Simulation summary

ordered In0.5Ga0.25Al0.25Sb (P-4m2), ε_biax = +2.4% in the (001) plane
functional: DFT (PBEsol)
unit-cell edge length a: 4.584 angstrom
unit-cell edge length c: 12.33 angstrom
ρ_calc: 5.213 g/cm^3
average nearest-neighbor distance: 2.734 angstrom
shortest In–X distance (X in the first shell): 2.819 angstrom
longest In bond length in the first coordination shell: 2.823 angstrom

ZrMoSi4 (P2), +0.8% biaxial strain in the (010) plane
functional: r2SCAN meta-GGA
unit-cell edge length a: 4.855 angstrom
b: 6.604 angstrom
unit-cell edge length c: 8.448 angstrom
ρ_calc: 5.510 g/cm^3
average nearest-neighbor distance: 2.565 angstrom
shortest Zr–X distance (X in the first shell): 2.637 angstrom

Mg2AsBr (R-3m)
functional: DFT (PBE)
unit-cell edge length a: 4.048 angstrom
unit-cell edge length c: 19.73 angstrom
ρ_calc: 3.619 g/cm^3
average nearest-neighbor distance: 2.762 angstrom
shortest As–X distance (X in the first shell): 2.647 angstrom
longest As bond length in the first coordination shell: 2.647 angstrom

NbCrN2 (Pmm2), +2.4% uniaxial strain along [001]
functional: DFT (PBEsol)
unit-cell edge length a: 2.724 angstrom
b: 2.793 angstrom
unit-cell edge length c: 4.954 angstrom
ρ_calc: 7.619 g/cm^3
average nearest-neighbor distance: 2.108 angstrom
shortest N–X distance (X in the first shell): 2.091 angstrom

GeSi2 (P3m1)
functional: DFT (PBEsol)
unit-cell edge length a: 3.903 angstrom
unit-cell edge length c: 9.548 angstrom
ρ_calc: 3.396 g/cm^3
average nearest-neighbor distance: 2.378 angstrom
shortest Ge–X distance (X in the first shell): 2.395 angstrom
longest Ge bond length in the first coordination shell: 2.411 angstrom

ordered W0.75Mo0.25Se2 (Imm2)
functional: PBE+D3(BJ)
unit-cell edge length a: 3.280 angstrom
b: 25.54 angstrom
unit-cell edge length c: 5.682 angstrom
ρ_calc: 8.924 g/cm^3
average nearest-neighbor distance: 2.533 angstrom
shortest Mo–X distance (X in the first shell): 2.530 angstrom

Au3In2Ag (C2/m), at 6 GPa
functional: r2SCAN meta-GGA
remark: doubtful: two programs disagree under PBEsol
unit-cell edge length a: 8.913 angstrom
b: 5.141 angstrom
unit-cell edge length c: 5.648 angstrom
ρ_calc: 13.97 g/cm^3
average nearest-neighbor distance: 2.785 angstrom
shortest Au–X distance (X in the first shell): 2.766 angstrom

AlBe (P-6m2), 8 GPa
functional: DFT-LDA
unit-cell edge length a: 2.615 angstrom
unit-cell edge length c: 3.858 angstrom
ρ_calc: 2.616 g/cm^3
average nearest-neighbor distance: 2.450 angstrom

ordered NaCl0.6I0.4 (C2/m), ε_biax = -1% in the (001) plane
functional: DFT (PBE)
unit-cell edge length a: 13.96 angstrom
b: 4.241 angstrom
unit-cell edge length c: 10.60 angstrom
ρ_calc: 2.877 g/cm^3
average nearest-neighbor distance: 2.893 angstrom
shortest Na–X distance (X in the first shell): 2.798 angstrom

HfZr3Se8 (P4/mmm), at 5 GPa
functional: DFT (PBEsol)
unit-cell edge length a: 4.524 angstrom
unit-cell edge length c: 12.79 angstrom
ρ_calc: 6.873 g/cm^3
average nearest-neighbor distance: 2.767 angstrom
⟨d⟩ from the Se site to its 4 NNs: 2.770 angstrom

CoB (Pnma), ε_biax = -1.6% in the (001) plane
functional: DFT-LDA
unit-cell edge length a: 4.957 angstrom
b: 2.983 angstrom
unit-cell edge length c: 3.911 angstrom
ρ_calc: 8.009 g/cm^3
average nearest-neighbor distance: 1.929 angstrom
shortest B–X distance (X in the first shell): 1.819 angstrom
measured: CoB (Pnma): a = 5.243, b = 3.037, c = 3.948 Å (diffraction, on the paper's own axes); unstrained CoB (Pnma): density = 7.25 g/cm³ (single crystal, 291 K, specific gravity)

VMoSSe3 (P3m1), ε_biax = -1% in the (0001) plane
functional: PBE+D3(BJ)
unit-cell edge length a: 3.216 angstrom
unit-cell edge length c: 12.39 angstrom
ρ_calc: 6.223 g/cm^3
average nearest-neighbor distance: 2.450 angstrom
shortest V–X distance (X in the first shell): 2.333 angstrom
longest V bond length in the first coordination shell: 2.488 angstrom

rock-salt InAs (Fm-3m)
functional: r2SCAN meta-GGA
unit-cell edge length a: 5.682 angstrom
ρ_calc: 6.869 g/cm^3
average nearest-neighbor distance: 2.841 angstrom
measured: InAs (sphalerite, F-43m): density = 5.66 g/cm³

Cr5TaN6 (P-6m2), 6 GPa
functional: DFT (PBE)
unit-cell edge length a: 2.728 angstrom
unit-cell edge length c: 15.78 angstrom
ρ_calc: 8.569 g/cm^3
average nearest-neighbor distance: 2.038 angstrom
shortest Cr–X distance (X in the first shell): 2.024 angstrom
longest Cr bond length in the first coordination shell: 2.034 angstrom

Mo2Ru2CN3 (P3m1)
functional: r2SCAN meta-GGA
unit-cell edge length a: 2.905 angstrom
unit-cell edge length c: 11.40 angstrom
ρ_calc: 8.932 g/cm^3
average nearest-neighbor distance: 2.044 angstrom

Ni5Fe2 (C2/m), ε_biax = +4.5% in the (001) plane
functional: DFT (PBEsol)
unit-cell edge length a: 8.548 angstrom
b: 2.572 angstrom
unit-cell edge length c: 7.027 angstrom
ρ_calc: 8.721 g/cm^3
average nearest-neighbor distance: 2.428 angstrom
shortest Ni–X distance (X in the first shell): 2.408 angstrom

In3AsSb2 (Imm2)
functional: DFT (PBEsol)
unit-cell edge length a: 4.515 angstrom
b: 13.54 angstrom
unit-cell edge length c: 6.364 angstrom
ρ_calc: 5.660 g/cm^3
average nearest-neighbor distance: 2.703 angstrom

NbTaO5 (Pmc21), uniaxial strain ε = -4.5% along [100]
functional: DFT (PBEsol)
unit-cell edge length a: 3.615 angstrom
b: 7.373 angstrom
unit-cell edge length c: 6.287 angstrom
ρ_calc: 7.014 g/cm^3
average nearest-neighbor distance: 1.908 angstrom
shortest O–X distance (X in the first shell): 1.885 angstrom

HfTi4Se10 (P-3m1), -2.4% biaxial strain in the (0001) plane
functional: PBE+D3(BJ)
unit-cell edge length a: 3.449 angstrom
unit-cell edge length c: 29.75 angstrom
ρ_calc: 6.283 g/cm^3
average nearest-neighbor distance: 2.552 angstrom
shortest Se–X distance (X in the first shell): 2.534 angstrom
longest Se bond length in the first coordination shell: 2.623 angstrom

ilmenite-type TiMgO3
functional: DFT (PBEsol)
unit-cell edge length a: 5.050 angstrom
unit-cell edge length c: 13.85 angstrom
ρ_calc: 3.913 g/cm^3
average nearest-neighbor distance: 1.901 angstrom
measured: a = 5.054, c = 13.898 Å (ilmenite, ceramic, hexagonal setting, X-ray diffraction), density = 3.91 g/cm³ (298 K)

Ge2Ga2Te5 (P-3m1), +0.8% biaxial strain in the (0001) plane
functional: rev-vdW-DF2
unit-cell edge length a: 4.164 angstrom
unit-cell edge length c: 16.36 angstrom
ρ_calc: 6.238 g/cm^3
average nearest-neighbor distance: 2.852 angstrom
shortest Ge–X distance (X in the first shell): 2.911 angstrom
longest Ge bond length in the first coordination shell: 2.981 angstrom

Nb4AsP3 (Cm), +1% biaxial strain in the (001) plane
functional: DFT-LDA
unit-cell edge length a: 11.90 angstrom
b: 3.350 angstrom
unit-cell edge length c: 6.642 angstrom
ρ_calc: 7.057 g/cm^3
average nearest-neighbor distance: 2.526 angstrom
shortest P–X distance (X in the first shell): 2.517 angstrom

NiSi (Pmmn), -1.2% uniaxial strain along [010]
functional: DFT (PBEsol)
unit-cell edge length a: 3.000 angstrom
b: 3.214 angstrom
unit-cell edge length c: 4.689 angstrom
ρ_calc: 6.375 g/cm^3
average nearest-neighbor distance: 2.342 angstrom
shortest Ni–X distance (X in the first shell): 2.342 angstrom
measured: NiSi (Pmmn): a = 3.027 Å (powder XRD, on the paper's own axes); unstrained NiSi (B31 (MnP type), Pnma): density = 5.86 g/cm³

pre-perovskite TiPbO3
functional: DFT (PBEsol)
unit-cell edge length a: 12.38 angstrom
unit-cell edge length c: 3.766 angstrom
ρ_calc: 6.972 g/cm^3
average nearest-neighbor distance: 1.914 angstrom
measured: a = 12.385, c = 3.82 Å (293 K, synchrotron powder diffraction); TiPbO3 (P4mm): density = 7.9 g/cm³ (single crystal)